Sb2SSeTe (#11), +2% biaxial strain in the (010) plane by rVV10 (remark: doubtful: the gap is so narrow that the bands may be crossed or inverted) → theoretical energy band gap 0.06 eV
MgHgS2 (C2/m) by r2SCAN0 → theoretical energy band gap 3.51 eV
MgMn3SeSTe2 (#6) by mBJ (remark: not the ground state) → theoretical energy band gap 0.90 eV
Ga2Te5 (I4/m), +0.75% uniaxial strain along [100] by HSE06 hybrid DFT → theoretical energy band gap 1.65 eV [observed: Ga2Te5 (I4/m): smallest direct gap = 1.36 eV (film, optical absorption corrected for scattering)]
ordered ZnSnSe1.5Te0.5 (#8) by DFT-LDA (remark: doubtful: the gap is so narrow that the bands may be crossed or inverted) → theoretical energy band gap 0.05 eV
ScAl2BN4 (Pm) by r2SCAN meta-GGA → theoretical energy band gap 3.53 eV
Zn5S2SeTe2 (R3m), +1.5% uniaxial strain along [1-100] by AM05 → theoretical energy band gap 0.45 eV
Cd2PtAg (#47) by HSE06 hybrid DFT → theoretical energy band gap 0.00 eV
TiAu5 (Cmmm) by BLYP → theoretical energy band gap 0.00 eV
ordered Sr0.75Ca0.25Se2 (#3), +2.4% uniaxial strain along [001] by TPSSh → theoretical energy band gap 1.34 eV
Nb2VRh (#123), +4.5% biaxial strain in the (001) plane, other dimensions held by r2SCAN meta-GGA → theoretical energy band gap 0.00 eV
Ca4AsSbO (#107) by vdW-DF → theoretical energy band gap 1.30 eV
Cd3Zn4O7 (#160) by DFT (PBEsol) → theoretical energy band gap 0.00 eV
ScInSe2 (#194), +2% biaxial strain in the (0001) plane by DFT (PBEsol) → theoretical energy band gap 0.00 eV
Ta5NbTe6 (#189) by PBEsol+DMFT → theoretical energy band gap 0.00 eV
BaSr2ZrAl2O9 (#164), +0.5% biaxial strain in the (0001) plane by HSE12+SOC → theoretical energy band gap 0.00 eV
ordered Sr0.5Ca0.5Te3 (#81) by r2SCAN meta-GGA → theoretical energy band gap 0.78 eV
ordered In0.25Al0.75P (#215), on the lattice of InAl3As4 by DD-RSH-CAM → theoretical energy band gap 2.40 eV
Hf3TaC4 (#65) by HSE06 hybrid DFT → theoretical energy band gap 0.00 eV
BaSrPdGa (#160), at 2 GPa by HSE06 hybrid DFT → theoretical energy band gap 0.00 eV
LuZr4 (I4/m), on the lattice of ScZr4 by r2SCAN+SOC → theoretical energy band gap 0.00 eV
ordered SrCaMgAs0.5P1.5 (#8), +0.75% shear strain between [001] and [010] by DD-r2SCANH → theoretical energy band gap 2.11 eV
SrNi (P63/mmc), on the lattice of BaNi by HSE03 → theoretical energy band gap 0.00 eV
SrSbH (#11) by ωB97X → theoretical energy band gap 4.58 eV